Simulation summary

PBE+D3(BJ) run on In3NSb2 (space group Immm) finished: largest In–ligand distance in the first coordination shell = 2.694 Å
revPBE run on In2Sc4GaN7 (space group Imm2) finished: calculated minimum vertical band gap = 1.214 eV
LDA run on alpha-GaN, at 8 gigapascals finished: volume per atom = 10.8 Å³ per atom [lab value: GaN (P63mc) at ambient pressure: volume 11.52 Å³/atom (diffraction)]
PBEsol run on gamma-Ni finished: density ρ = 9.351 g cm⁻³, mean distance to the closest neighbouring atom = 2.452 Å, a-axis lattice constant = 3.467 Å, average distance from the Ni site to its 12 nearest neighbors = 2.452 Å [lab value: density 8.9 g/cm³ (fcc, 298 K), a = 3.524 Å (fcc)]
PBE0@PBE run on MoSSe, atomically thin sheet, biaxial strain ε_∥ = -2% finished: ionization potential = 6.05 eV
HSE06@PBE run on ordered AlTa0.5Nb0.5S4 (space group C2), (001)-plane biaxial strain: +1.5% finished: calculated minimum vertical band gap = 2.663 eV
PBE run on NaAlSi (space group P4/nmm), (110)-plane biaxial strain: +1% finished: volume per atom = 21.2 Å³ per atom [lab value: unstrained NaAlSi (P4/nmm): volume 21.03 Å³/atom (diffraction)]
HSE06@PBE run on Al2PAs (space group P-4m2), -1.2% biaxial strain in the (001) plane finished: calculated electronic band gap = 1.83 eV
PET-OMat-S (machine-learned potential) run on B2 ScAg (space group Pm-3m) finished: bulk elastic modulus = 77 GPa
PBE+D3(BJ) run on NbW2MoSe8 (space group Imm2), biaxially strained by +2.25% in the (010) plane, cell otherwise fixed finished: strain energy = 13.01 meV/atom, average in-plane stress (tensile positive) = 4.563 GPa
PBEsol run on C, atomically thin sheet, biaxial strain ε_∥ = -1.2% (remark: without LO-TO splitting) finished: highest phonon wavenumber at q = 0 (without LO–TO splitting) = 1651 1/cm
PBEsol run on Ti2CN (space group R-3m), at 10 gigapascals finished: a-axis lattice constant = 2.970 Å, unit-cell parameter c = 14.57 Å, density ρ = 5.448 g cm⁻³, mean distance to the closest neighbouring atom = 2.100 Å, shortest Ti nearest-neighbour distance = 2.099 Å, largest Ti–ligand distance in the first coordination shell = 2.104 Å
r2SCAN run on Ba3HfTi2O9 (space group P4/mmm) finished: volume per atom = 13.4 Å³ per atom
PBE run on ilmenite NaSbO3 (space group R-3), (0001)-plane biaxial strain: -1.2% finished: strain energy = 3.600 meV/atom, average in-plane stress (tensile positive) = -3.341 GPa
PBEsol run on GaSb (space group Pmmn) finished: calculated electronic band gap = 0.00 eV [lab value: GaSb (F-43m): band gap 0.8 eV (80 K, optical absorption edge)]
r2SCAN+D3(BJ) run on ordered SnTe1.5S0.5 (space group Cm), (010)-plane biaxial strain: -1.5% finished: volume per atom = 29.5 Å³ per atom
PBEsol run on w-BN finished: a-axis lattice constant = 2.542 Å, unit-cell parameter c = 4.205 Å, density ρ = 3.501 g cm⁻³, mean distance to the closest neighbouring atom = 1.560 Å, shortest N nearest-neighbour distance = 1.560 Å, largest N–ligand distance in the first coordination shell = 1.575 Å [lab value: a = 2.55 Å (wurtzite, 300 K), density 3.487 g/cm³ (wurtzite)]
r2SCAN run on FeB-type TiSi (space group Pnma), +3.6% biaxial strain in the (001) plane, other dimensions held (remark: doubtful) finished: mean density of states in a window of roughly ±0.2 eV centred on E_F = 0.304 states/eV per atom
PBEsol run on TiCo2Ni (space group P4/mmm), +1.6% biaxial strain in the (100) plane, other dimensions held finished: mean density of states in a window of roughly ±0.2 eV centred on E_F = 0.896 states/eV per atom, mean carrier speed at the Fermi energy = 2.408 10⁵ m/s, spin polarisation in the vicinity of the Fermi level = -65.65 %, largest on-site spin moment = 0.969 μ_B, strain energy = 7.205 meV/atom, average in-plane stress (tensile positive) = 6.920 GPa
PBEsol run on wurtzite MgO (space group P63mc) finished: elastic stiffness c33 = 105.1 GPa, elastic stiffness c44 = 61.56 GPa, Voigt-Reuss-Hill Poisson ratio ν_VRH = 0.339, longitudinal sound speed in the polycrystalline material = 7.716 km s⁻¹, polycrystalline transverse sound velocity = 3.812 km s⁻¹, Debye temperature Θ_D from the average sound velocity = 559.1 K [lab value: MgO (Fm-3m): longitudinal speed of sound 9.5 km/s (298 K), Debye temperature 945 K (300 K, from elastic constants); MgO (rock salt, Fm-3m): Poisson's ratio 0.183 (300 K, Hill average from single-crystal constants, ultrasonic pulse), transverse speed of sound 6.051 km/s (298 K, Hill average of single-crystal elastic constants, ultrasonic pulse)]
LDA run on LaCo2As2 (space group I4/mmm) finished: total magnetic moment per atom = 0.31 μB/atom [lab value: saturation moment per atom 0.2 μB (single crystal, 2 K, magnetization against field)]
PBEsol run on Ti3Ir3GeSi2 (space group P-62m) finished: mean density of states in a window of roughly ±0.2 eV centred on E_F = 0.686 states/eV per atom
PBEsol run on NaBiS2 (space group R-3m), [11-20] axis strained uniaxially by +2% finished: strain energy = 2.060 meV/atom, uniaxial normal stress (compression negative) = 1.435 GPa
MACE-MPA-0 (machine-learned potential) run on V6PN2 (space group P-31m) finished: volume per atom = 11.8 Å³ per atom
PBE run on Hf2SnSiO8 (space group Cmm2), +1.5% biaxial strain in the (010) plane (remark: doubtful) finished: strain energy = 7.522 meV/atom
LDA run on ordered Zr0.2Ti0.8N (space group C2/m), under uniaxial strain of -3% in the [010] direction, other dimensions fixed finished: calculated electronic band gap = 0.00 eV
PBE run on ZnV2O6 (space group C2), +1% uniaxial strain along [001] (remark: doubtful) finished: reciprocal of the direction-averaged inverse hole effective mass = 2.969 m0
PBE+D3(BJ) run on InS (space group P6_3/mmc) finished: heat of formation = -0.60 eV per atom [lab value: InS (Pnnm): formation enthalpy -0.7157 eV/atom (298.15 K)]
LDA run on NbCr2Si6 (space group C222), (001)-plane biaxial strain: +2% finished: calculated electronic band gap = 0.00 eV
GFN1-xTB (tight binding) run on B4N3P (space group Amm2) finished: bulk elastic modulus = 287 GPa
PBEsol run on SiSn (space group P63mc) finished: volume per atom = 26.9 Å³ per atom
LDA run on Hf2N2S (space group Immm) finished: calculated electronic band gap = 1.92 eV